DFT results

[Meep, on r2SCAN+rVV10] La4Ni3Sb8 (I-42m): wire-grid extinction ratio at 365 nm = 26.2 dB, wire-grid transmittance at 365 nm = 65 %
[r2SCAN meta-GGA] Sr7Bi3O2 (I4/mmm): shear modulus = 20 GPa, Young's modulus = 51 GPa
[HSE06 hybrid DFT] BaPdS2 (Cmcm): calculated least direct gap = 1.50 eV, density = 4.93 g/cm³, energy above competing phases = -4 meV/atom
[r2SCAN meta-GGA] Zr2P (P-62m): bulk modulus = 146 GPa
[phonons alone in r2SCAN, at 300 K] NiPdGe (P4/nmm): mean free path of electrons at 300 K in r2SCAN, with any correction for spin-orbit coupling = 25.4 nm, phonon-limited resistivity at 300 K = 11.63 μΩ cm
[AMSET without the carriers' screening of phonons (r2SCAN's bands fitted to HSE06's, without spin-orbit coupling)] SbSiTe3 (R-3), temperature: 300, bands: hse06, carriers: electrons, doping: 19: mobility of electrons at 300 K by AMSET = 514 cm²/(V s), mobility of electrons at 300 K by AMSET along the second-best axis = 683 cm²/(V s), share of polar phonons in the pure crystal's scattering of electrons at 300 K = 94 %, rate at which polar phonons scatter electrons in the pure crystal at 300 K = 20.8 per ps, mobility with 10¹⁹ electrons per cm³ at 300 K by AMSET = 261 cm²/(V s), conductivity with 10¹⁹ electrons per cm³ at 300 K by AMSET = 418 S/cm
[r2SCAN+rVV10] chalcopyrite AgAlSe2 (I-42d): calculated least direct gap = 1.77 eV [expt.: band gap = 2.55 eV]
[r2SCAN meta-GGA] Mo3Zn2N (P4132): density = 9.26 g/cm³, energy above competing phases = 33 meV/atom, cohesive energy = 4.31 eV/atom, states at Fermi level = 0.54 per eV per atom
[r2SCAN meta-GGA] Li3Nb6O11 (P-3m1) (remark: the magnetic order is undecided): magnetic moment = 0.15 μB/atom
[r2SCAN+U] Ni4V2O9 (P-3c1): magnetic moment = 0.00 μB/atom
[r2SCAN meta-GGA] RaVSe3(021) surface (Cmc21) (remark: may be polar): surface energy = 0.35 J/m2
[r2SCANh] Pb3Mg3(TeO6)(PO4)2 (P321): calculated least direct gap = 4.84 eV, calculated band gap with spin-orbit coupling = 4.38 eV, density = 5.77 g/cm³, energy above competing phases = -9 meV/atom [expt.: band gap = 4.96 eV (trigonal), density = 5.763 g/cm³ (trigonal, X-ray density, X-ray diffraction)]
[HSE06 hybrid DFT] PdIr2F9 (P-1): calculated band gap = 0.56 eV
[Boltzmann equation in the hybrid HSE06] Cu2CdGeSeS3 (Cm), temperature: 300: mean lattice thermal conductivity at 300 K by the Boltzmann equation in HSE06 = 4.41 W/(m K), lattice thermal conductivity in its worst direction at 300 K by the Boltzmann equation in HSE06 = 3.70 W/(m K), ratio of the best direction's lattice thermal conductivity to the worst's at 300 K by the Boltzmann equation in HSE06 = 1.33, mean width of the phonons, as a share of their frequency, at 300 K by the Boltzmann equation in HSE06 = 3.23 %, share of the lattice thermal conductivity that is tunnelling between modes at 300 K by the Boltzmann equation in HSE06 = 2.63 %
[HSE06 hybrid DFT] ZnInCl3 (P1): calculated least direct gap = 4.15 eV, calculated band gap with spin-orbit coupling = 4.06 eV
[r2SCAN meta-GGA] skutterudite Ge3Ir2Se3: bulk modulus = 120 GPa
[Slack's formula on r2SCAN's elastic constants] Zn2InPN4 (Pmn21): lattice thermal conductivity at 300 K by Slack's formula = 9.5 W/(m K)
[r2SCAN meta-GGA] Li5Sn (P6/mmm): volume = 18.2 Å³/atom
[r2SCAN, from the optical spectrum] Ba9In4 (I4/m): plasma energy of the free electrons = 1.48 eV
[r2SCAN meta-GGA] Zr5Te6(10-10) surface (P-3m1): work function = 4.21 eV
[r2SCAN meta-GGA] iseite (Mn2Mo3O8): density = 5.90 g/cm³, energy above competing phases = -54 meV/atom, cohesive energy = 5.65 eV/atom [expt.: density = 5.75 g/cm³ (pycnometry)]
[r2SCAN meta-GGA] β-Nb2N (P-31m): resistivity at 300 K of a square wire 8 nm wide in r2SCAN, with any correction for spin-orbit coupling = 38.2 μΩ cm, Drude lifetime of the electrons at 300 K = 9.9 fs, phonon-limited resistivity at 77 K by Ziman's formula in r2SCAN, with any correction for spin-orbit coupling = 4.22 μΩ cm, plasma energy in r2SCAN = 3.89 eV, rise of the phonon-limited resistivity with temperature at 300 K in r2SCAN, with any correction for spin-orbit coupling = 0.385 % per K, ratio of the highest to the lowest resistivity by direction in r2SCAN, with any correction for spin-orbit coupling = 1.34
[r2SCAN meta-GGA] B2 SrCd: formation energy = -0.34 eV/atom
[r2SCAN meta-GGA] Hf4CdZn (Cmmm): calculated band gap = 0.00 eV
[r2SCAN+DMFT at 600 K with a fixed double counting] V3Co20B6 (Fm-3m): resistivity's change with a tenth of the assumed scattering rate = 43 %, paramagnet's electronic thermal conductivity at 600 K by DMFT = 14.1 W/(m K)
[PBEsol, with HSE06's band energies] 1T-SnSe2 (P-3m1): weighted electron mobility, the mobility times the density-of-states mass to the power 3/2 = 130 cm²/(V s), electron mobility along c, where the crystal is tetragonal, trigonal or hexagonal = 75 cm²/(V s)
[r2SCAN+U] Na5Co3F12 (P-1): volume = 11.9 Å³/atom
[DD-r2SCANH with spin-orbit coupling] CaGe3Se4 (R3m): calculated band gap = 1.07 eV
[HSE06, with r2SCAN's spin-orbit correction] indium(III) telluride (In2Te3) (Cc), wavelength: 405, thickness: 500, diameter: 20, bias: 1.2, gap: HSE06, bands: semilocal: calculated band gap in the photodiode = 1.14 eV
[time-dependent LDA] LiBa3Ir2O9 (P63/mmc): main peak of electron energy loss by TDDFT = 27.3 eV
[Ziman's formula (on r2SCAN's electron-phonon coupling, with PBEsol's spin-orbit correction)] Sc3HfN4 (Cmmm): rise of the phonon-limited resistivity with temperature at 300 K = 0.525 % per K
[r2SCAN meta-GGA] MgZr3N4 (I4/mmm): density = 6.30 g/cm³, energy above competing phases = 14 meV/atom, cohesive energy = 6.54 eV/atom, states at Fermi level = 0.22 per eV per atom